DFT results

r2SCAN meta-GGA gives wurtzite-kesterite Cu₂ZnSiS₄ (+2% strain along [100], no Poisson relaxation) a lowest q = 0 optical phonon frequency ν_opt (minus sign if imaginary) of 70.59 cm^-1, an average high-frequency dielectric constant of 6.729 and an isotropically averaged refractive index n(λ → ∞) of 2.594.
DFT (PBEsol) gives monoclinic Cd₂SnSe₃S [Cm] (remark: doubtful) a static dielectric constant ε0 of 10.6.
r2SCAN meta-GGA gives orthorhombic InSe [Pnnm] a mean atomic volume of 27.7 Å³ per atom.
DFT (PBEsol) gives rhombohedral La₂PdTe [R3̄m] a lowest q = 0 optical phonon frequency ν_opt (minus sign if imaginary) of 69.34 cm^-1.
PET-OMat-S (machine-learned potential) gives hexagonal Ni₂Co₃Pd [P6̄m2] (-1.5% (112̄0) biaxial strain) a lowest q = 0 optical phonon frequency ν_opt (minus sign if imaginary) of 71.98 cm^-1.
mBEEF gives Sc4Se4TeS [C2/m] a formation energy from the elements of -1.77 eV/atom.
r2SCAN meta-GGA gives ScTiP2 [R-3m] (at 20 GPa) a mean atomic volume of 14.9 Å³ per atom.
DFT (PBEsol) gives NbNi5 [F-43m] (at 6 GPa) a DOS near EF (about ±0.2 eV) of 0.742 states/eV per atom.
r2SCAN meta-GGA gives BaBO3 [P1] a calculated band gap of 4.19 eV.
DFT (PBEsol) predicts that tetragonal PbAgO₂ [P4/mmm] has a bulk elastic modulus of 111 GPa.
r2SCAN meta-GGA gives tetragonal ZrPt₅Sb [P4/mmm] a mean atomic volume of 17.7 Å³ per atom.
DFT-LDA predicts that tetragonal RbCu₄S₃ [P4/mmm] has a mean atomic volume of 16.5 Å³ per atom.
DFT-LDA predicts that cubic Mg₃PBr₃ [Pm3̄m] has a hole effective mass (harmonic mean over directions) of 0.532 m₀, a Hill-averaged shear modulus GH of 34.84 GPa, a polycrystalline Young's modulus (Hill) of 85.79 GPa, a single-crystal elastic constant C11 of 112.1 GPa and a single-crystal elastic constant C12 of 23.74 GPa.
PET-OMAD-S (machine-learned potential) gives InGa2Al3As4Sb2 [Cm] a mean atomic volume of 25.6 Å³ per atom.
MACE-MPA-0 (machine-learned potential) predicts that GaAlNP [R3m] has a formation energy from the elements of -0.46 eV/atom.
GW (G0W0 from r2SCAN) gives tetragonal CuGa₃As₂Te₂ [P4̄m2] (+1% (110) biaxial strain) a calculated band gap of 0.61 eV.
optB88-vdW predicts that Nb3C2 [P4/mbm] has a DOS near EF (about ±0.2 eV) of 0.439 states/eV per atom.
PET-OMat-S (machine-learned potential) predicts that L12 CrPt3 [Pm-3m] (remark: without LO-TO splitting) has a top zone-centre optical mode of 198 cm^-1.
r2SCAN meta-GGA predicts that cubic LiTiPtAl [F4̄3m] has a mass density of 8.064 g/cm³, a ⟨dNN⟩ of 2.646 Å, an a-axis length of 6.110 Å and a mean Al-site bond distance (CN = 8) of 2.646 Å.
optB88-vdW gives monoclinic Zr₂TiS₆ [C2/m] a calculated band gap of 0.47 eV.
N12 predicts that rhombohedral CaRhF₆ [R3̄] (remark: doubtful: it includes the strain energy of another functional's geometry) has a formation energy from the elements of -2.47 eV/atom.
rVV10 gives monoclinic TiSn₂Se₆ [C2/m] a DOS near EF (about ±0.2 eV) of 0.356 states/eV per atom.
r2SCAN meta-GGA predicts that orthorhombic HfNbGe₂ [Imm2] has a calculated band gap of 0.00 eV.
Experiment gives unstrained Ni3Sn (Fm-3m) a volume of 13.37 Å³/atom (diffraction). HSE06 hybrid DFT predicts that tetragonal Ni₃Sn [I4/mmm] (-3% (110) biaxial strain) has a mean atomic volume of 12.3 Å³ per atom.
MS-PBEl gives tetragonal MgNi₂In [P4/mmm] a DOS near EF (about ±0.2 eV) of 0.618 states/eV per atom, a Fermi-surface average of vF of 4.670 10⁵ m/s and an energy difference ΔE with respect to the Fm3̄m phase of 20.91 meV/atom.
r2SCAN meta-GGA predicts that cubic TaNiSi [F4̄3m] (remark: without LO-TO splitting) has a top zone-centre optical mode of 306 cm^-1.
PET-MAD-S 1.6 (machine-learned potential) predicts that tetragonal Ga₆PAs₅ [P4̄m2] has a formation energy from the elements of -0.45 eV/atom.
DFT (PBEsol) gives tetragonal WPt₂ [I4/mmm] (with the lattice vectors of TaPt₂) (remark: without LO-TO splitting) a top zone-centre optical mode of 159 cm^-1.
r2SCAN meta-GGA predicts that Rb2KTcO4 [I-4] has a formation energy from the elements of -1.70 eV/atom.
DFT (PBEsol) predicts that tetragonal MgGa₂Te₄ [I4̄] has a mean atomic volume of 31.4 Å³ per atom.
r2SCAN meta-GGA predicts that rhombohedral In₃B₃AlAs₇ [R3m] has a mean atomic volume of 21.1 Å³ per atom.
HSE12s gives GaAl3As4 [P-3m1] a DOS near EF (about ±0.2 eV) of 0.211 states/eV per atom.